First-principles data

r²SCAN run on KCuCoSe2 (I-4m2) finished: volume per atom = 22.0 Å³/atom
r²SCAN run on MnPtBe2 (F-43m, #216) finished: net magnetic moment μ = 0.86 Bohr magnetons per atom
r2SCAN+rVV10 run on BiOCl (P4/ncc, #130) finished: density = 6.94 g cm⁻³, E_hull (compound itself excluded from the hull) = 36 meV atom⁻¹, cohesive energy per atom = 3.70 eV/atom; vs lab value: BiOCl (phase not stated): density = 7.72 g/cm³ (288 K, described as white, amorphous)
r2SCAN+rVV10 run on BaZnBr4 (P-42_1c, #114) finished: volume per atom = 32.7 Å³/atom
r2SCAN linear response run on SrCu2O3 (Cmmm, #65) finished: magnon bandwidth from linear-response theory = 424 meV, Weiss temperature from linear-response exchange parameters = -304 K, spin-wave velocity vsw from linear-response theory = 223.5 km s⁻¹, mean-field Néel temperature T_N from linear-response theory = 476 K
r2SCAN+U run on FeAlN2F6 (Ima2) finished: calculated smallest direct gap = 4.11 eV
r2SCAN+U run on orthorhombic perovskite SmNiO3 (remark: 4f levels left out) finished: calculated energy band gap = 0.20 eV
r²SCAN run on FeGa2 (P4_2/mmc, #131) finished: density = 7.12 g cm⁻³, cohesive energy per atom = 3.50 eV/atom, DOS(EF) = 0.318 per eV per atom
r²SCAN run on Rb2AgHgF6 (I4/m, #87) finished: E_form = -2.11 eV/atom
r2SCAN+U run on NaTl2FeO6 (P2_1/c, #14) finished: net magnetic moment μ = 0.00 Bohr magnetons per atom
r2SCAN+rVV10 run on Nd2TiNb2O10 (P2_1/c, #14) (remark: 4f moments left out) finished: net magnetic moment μ = 0.00 Bohr magnetons per atom
r2SCAN+rVV10 run on KCdCl3 (Pnma, #62) finished: net magnetic moment μ = 0.00 Bohr magnetons per atom
r²SCAN run on NbMnP (Pnma) finished: elastic shear modulus = 119 GPa, modulus of elasticity = 293 GPa
r2SCAN+rVV10 run on NaNi2As2 (I4/mmm, #139) finished: net magnetic moment μ = 0.00 Bohr magnetons per atom
r2SCAN+rVV10 run on HgAu2S2 (C2/c, #15) finished: density = 9.13 g cm⁻³, E_hull (compound itself excluded from the hull) = -9 meV atom⁻¹, cohesive energy per atom = 3.04 eV/atom
r2SCAN+D4 run on RhTeI (F-43m, #216) finished: volume per atom = 29.2 Å³/atom
r²SCAN run on Mn2FeBe3 (C2/m, #12) finished: net magnetic moment μ = 1.24 Bohr magnetons per atom
GGA-PBE run on UAlSi (P6/mmm, #191) finished: largest local moment = 2.00 Bohr magnetons, Js = 0.00 T, magnitude of the spin polarisation of the Fermi-level density of states = 0.0 %, magnetic energy difference ΔE = E_other − EFM (lowest-energy other order) = -4 meV per magnetic atom
r2SCAN+U run on FeVO3 (Pna2_1, #33) finished: largest local moment = 3.40 Bohr magnetons, Js = 0.00 T; vs lab value: FeVO3 (phase not stated): saturation moment per atom = 0.03 μB (4.2 K, at 11 kG, weak net moment, vibrating coil magnetometer)
r2SCAN+rVV10, from the elastic constants run on KNaCu2O4 (Pmmn) finished: vL (polycrystal) = 4.61 km s⁻¹, vt (polycrystal) = 2.42 km s⁻¹, Debye characteristic temperature from elastic data = 261 K
r²SCAN run on Ti4GaAs (I422) finished: volume per atom = 16.1 Å³/atom
r2SCAN linear response run on NiO (Fm-3m), transition: Néel finished: Weiss temperature from linear-response exchange parameters = -489 K, magnon bandwidth from linear-response theory = 179 meV, spin-wave velocity vsw from linear-response theory = 60.5 km s⁻¹; vs lab value: Curie-Weiss temperature = -1310 K, highest magnon energy = 117 meV (roughly, at 78 K, by inelastic neutron scattering, on a crystal with four domains)
r2SCAN+U run on Li3Co2(PO4)(P2O7) (C2) finished: density = 3.39 g cm⁻³, E_hull (compound itself excluded from the hull) = 66 meV atom⁻¹
r2SCAN+rVV10 run on K2NiI6 (P4/mnc, #128), gap: HSE06, wavelength: 589, thickness: 500 finished: calculated Kane energy EP of the lowest direct interband transition = 0.02 eV
r²SCAN run on Li4NiCuN2 (P6/mmm, #191) finished: volume per atom = 10.7 Å³/atom
GGA-PBE run on EuFe2Os2B4 (P-4, #81) finished: E_form = -0.36 eV/atom
r²SCAN run on Mo2RuB2 (Pnnm, #58) finished: Fermi-level density of states projected onto boron p orbitals = 0.043 per eV per atom of any kind
HSE run on InSn2I5 (I4/mcm, #140) finished: calculated energy band gap = 1.83 eV
r2SCAN+U run on LiFe2F6 (P2_1, #4) finished: net magnetic moment μ = 0.00 Bohr magnetons per atom
r²SCAN run on kieserite-type CoSO4·H2O finished: degree of spin polarisation of a current flowing in the best direction = 0.0 %, largest altermagnetic band splitting = 0.00 eV, average altermagnetic (AM) splitting of opposite-spin bands = 0.000 eV, altermagnetic (AM) stabilisation energy ΔE = min(E_non-AM) − min(EAM) = -4.7 meV per magnetic atom
G0W0 with spin-orbit coupling run on BaWO4 (Cmc2_1, #36) finished: calculated energy band gap = 3.74 eV
r²SCAN run on BaCu2Zn3 (Cmcm, #63) finished: volume per atom = 18.5 Å³/atom